First-principles data

| Compound | Space group | Case | experimental value | Method | Remark | Result |
|---|---|---|---|---|---|---|
| NbMoS2Se2 | Imm2 | - | - | HSE06 | - | density of states N(E) averaged over approximately EF ± 0.4 eV 0.267 states/eV per atom |
| TeSe | P212121 | - | - | HSE06 | doubtful | density of states N(E) averaged over approximately EF ± 0.4 eV 0.332 states/eV per atom |
| (001) MoCo2 surface | Cmcm | 4.1 Å film | - | WC | - | work function 4.70 eV |
| (110) KTlSe3 surface | Cmc21 | 12.0 Å film | - | HSE06 | - | electron affinity (EA) 3.48 eV |
| NaAg2AlF6 | R-3 | lead atom occupying a sodium lattice site (Pb_Na), 1 in 4 | - | HSE06 | doubtful: it includes the strain energy of another functional's geometry | substitution energy E_sub 3.95 eV |
| Mg3BN3 | P63/mmc | - | - | HSE06 | - | calculated widest band gap in the vicinity of the Fermi level 2.592 eV; calculated HOMO-LUMO energy gap ΔEHL 2.592 eV |
| (11-20) Fe5Co surface | P-3m1 | 7.9 Å film | - | MEAM (force field) | - | γ_surf 2.36 J m-2 |
| (101) CrNi5 surface | P4/mmm | 9.5 Å film | - | r2SCAN+rVV10 | doubtful | work function 4.51 eV |
| (101) Zr2TiZn3 surface | P4/mmm | 12.2 Å film | - | HSE06 | - | work function 3.91 eV |
| ScBiO3 | P-1 | - | - | r2SCAN | - | E_onset (α = 10 μm⁻¹) 3.383 eV; reflectance R at λ = 589 nm 17.59 %; real part of the complex refractive index at 589 nm 2.445; extinction coefficient at 589 nm 0.000; real part of the complex refractive index at 193 nm 2.342; extinction coefficient at 193 nm 1.586 |
| NiRhF6 | R-3 | oxygen atom occupying a fluorine lattice site (O_F), 4.17% O | - | PBEsol | doubtful: the moment doesn't fit the electron count, so bands are partly filled on this k-mesh | density of states N(E) averaged over approximately EF ± 0.4 eV 0.690 states/eV per atom; spin polarisation of the electronic states near the Fermi level -32.11 %; total spin moment per cell 8.722 Bohr magnetons; maximum site-projected spin moment 1.733 Bohr magnetons |
| PtPd3Ga4 | R3 | cobalt atom occupying a palladium lattice site (Co_Pd), 1 in 12 | - | HSE06 | - | density of states N(E) averaged over approximately EF ± 0.4 eV 0.275 states/eV per atom |
| BaLaAlS4 | P21/m | gadolinium atom occupying a lanthanum lattice site (Gd_La), 1 in 4 | - | HISS | - | calculated widest band gap in the vicinity of the Fermi level 3.051 eV; calculated HOMO-LUMO energy gap ΔEHL 3.051 eV; total spin moment per cell 7 Bohr magnetons; maximum site-projected spin moment 7.021 Bohr magnetons |
| MgTe | Imm2 | under +0.5% of biaxial strain in the (110) plane | unstrained MgTe (F-43m): band gap 3.5 eV (quoted in the Experimental column of Table 1) | AM05 | - | calculated widest band gap in the vicinity of the Fermi level 2.418 eV; calculated HOMO-LUMO energy gap ΔEHL 2.418 eV |
| MgCd3S3Se | Pm | iodine atom occupying a sulfur lattice site (I_S) (site 3 of 3), 1 in 12 | - | PBEsol | - | substitution energy E_sub 1.32 eV |
| (010) Ta2SnO6 surface | C2/m | 5.8 Å film | - | HISS | - | calculated band gap 4.38 eV |
| K2NiF4-type Ca2SiO4 | I4/mmm | (001) surface, 5.8 Å film | - | HSE06 | - | calculated band gap 4.04 eV |
| SrAg7Zn5 | C2 | gallium atom occupying a zinc lattice site (Ga_Zn) (next to 6 Ag and 4 Zn), 1 in 10 | - | vdW-DF | doubtful: it includes the strain energy of another functional's geometry | substitution energy E_sub 0.18 eV |
| YZnPS | R-3m | sheet, 1 layer | - | r2SCAN+D3(BJ)-ATM | - | electron affinity (EA) 5.01 eV |
| Sc6RuBi2 | P-62m | neutral missing bismuth atom (v_Bi), 27-atom cell | - | BEEF-vdW | - | density of states N(E) averaged over approximately EF ± 0.4 eV 1.105 states/eV per atom |
| (010) CuAl2Se3I surface | Cm | 5.8 Å film | - | rev-vdW-DF2 | doubtful: it includes the strain energy of another functional's geometry | γ_surf 0.61 J m-2 |
| (100) Ta2VRu5 surface | Pbam | 13.3 Å film | - | optB88-vdW | - | density of states N(E) averaged over approximately EF ± 0.2 eV 0.699 states/eV per atom |
| SrRuIrGa2 | I-4m2 | - | - | MS1 | doubtful: it includes the strain energy of another functional's geometry | formation enthalpy -0.36 eV atom⁻¹ |
| (110) RbCuC2 surface | P4/mmm | 12.6 Å film | - | HSE06 | - | calculated smallest valence-to-conduction band gap at the same k-point 3.107 eV |